compound  symmetry  system  theory  remark  result  experiment
tetragonal perovskite monostrontium ruthenate  I4/mcm, tetragonal  -  LDA  -  electronic DOS in a window of about ±0.2 eV centered on the Fermi energy 0.671 states/eV per atom; electron spin polarization in an energy window around E$_{F}$ -12.65 %; largest atomic spin magnetic moment 0.761 μ_B  SrRuO3 (Pnma): ordered moment 1.4 μB (for Ru, at a low temperature, by neutron diffraction, on a powder)
manganese gallium sulfide  -  two-dimensional structure, strained +2.25% along both in-plane axes  PW91  -  electronic DOS in a window of about ±0.2 eV centered on the Fermi energy 0.272 states/eV per atom; electron spin polarization in an energy window around E$_{F}$ 17.64 %; largest atomic spin magnetic moment 3.944 μ_B  -
Cu$_{2}$ZnSnO$_{4}$  P-3m1, trigonal  external pressure of 2 GPa  PBEsol  -  electronic DOS in a window of about ±0.2 eV centered on the Fermi energy 0.554 states/eV per atom; largest atomic spin magnetic moment 0.003 μ_B  -
HfZrSiGe  Pmm2, orthorhombic  -  PBE  -  electronic DOS in a window of about ±0.2 eV centered on the Fermi energy 0.416 states/eV per atom  -
GaAl$_{2}$N$_{2}$As  P3m1, trigonal  -  LDA  -  electronic DOS in a window of about ±0.2 eV centered on the Fermi energy 0.179 states/eV per atom  -
AuBiPI  R3m  -  PBEsol  -  electronic DOS in a window of about ±0.2 eV centered on the Fermi energy 0.141 states/eV per atom  -
HgZnSTe  R3m, rhombohedral  -  rSCAN  -  electronic DOS in a window of about ±0.2 eV centered on the Fermi energy 0.051 states/eV per atom  -
CoCuAl  F-43m, cubic  biaxially strained by +1.5% in the (111) plane  SCAN  doubtful: the cells may be in different spin or electronic states, so their differences needn't come from the stated change  electronic DOS in a window of about ±0.2 eV centered on the Fermi energy 0.581 states/eV per atom; mean Fermi speed 6.610 10⁵ m/s; electron spin polarization in an energy window around E$_{F}$ -31.14 %; largest atomic spin magnetic moment 1.615 μ_B  -
palladium ditelluride  P-3m1, trigonal  -  rev-vdW-DF2  -  electronic DOS in a window of about ±0.2 eV centered on the Fermi energy 0.479 states/eV per atom  -
MnPtNi$_{6}$  P4/mmm, tetragonal  -  PBEsol  -  electronic DOS in a window of about ±0.2 eV centered on the Fermi energy 1.542 states/eV per atom; electron spin polarization in an energy window around E$_{F}$ -32.06 %; largest atomic spin magnetic moment 3.000 μ_B  -
rock-salt titanium(III) nitride  Fm-3m, cubic  biaxially strained by +2.4% in the (111) plane  PBE  -  electronic DOS in a window of about ±0.2 eV centered on the Fermi energy 0.427 states/eV per atom; mean Fermi speed 6.896 10⁵ m/s; energy relative to the unstrained structure 18.36 meV per atom; average of the two in-plane principal stresses (tension taken as positive) 12.22 GPa  -
Li2FeNiO4  I-4m2  -1.6% biaxial strain in the (110) plane  vdW-DF-cx  -  electronic DOS in a window of about ±0.2 eV centered on the Fermi energy 0.624 states/eV per atom; electron spin polarization in an energy window around E$_{F}$ -51.58 %; largest atomic spin magnetic moment 2.670 μ_B  -
C15 LaNi$_{2}$  Fd-3m, cubic  +1.5% equibiaxial strain in (111), other strain components zero  PBE  -  electronic DOS in a window of about ±0.2 eV centered on the Fermi energy 0.585 states/eV per atom; energy relative to the unstrained structure 4.963 meV per atom; average of the two in-plane principal stresses (tension taken as positive) 3.087 GPa  -
TiMoCSn  Pmm2, orthorhombic  external pressure of 6 GPa  PBEsol  -  electronic DOS in a window of about ±0.2 eV centered on the Fermi energy 0.948 states/eV per atom  -
Pd$_{2}$Ni$_{2}$GeSi$_{3}$  Pm, monoclinic  biaxially strained by +2% in the (001) plane  PBEsol  -  electronic DOS in a window of about ±0.2 eV centered on the Fermi energy 0.276 states/eV per atom; energy relative to the unstrained structure 6.670 meV per atom; average of the two in-plane principal stresses (tension taken as positive) 4.095 GPa  -
Sr2RuSnO6  P4/mmm  -  PBE  -  electronic DOS in a window of about ±0.2 eV centered on the Fermi energy 0.481 states/eV per atom  -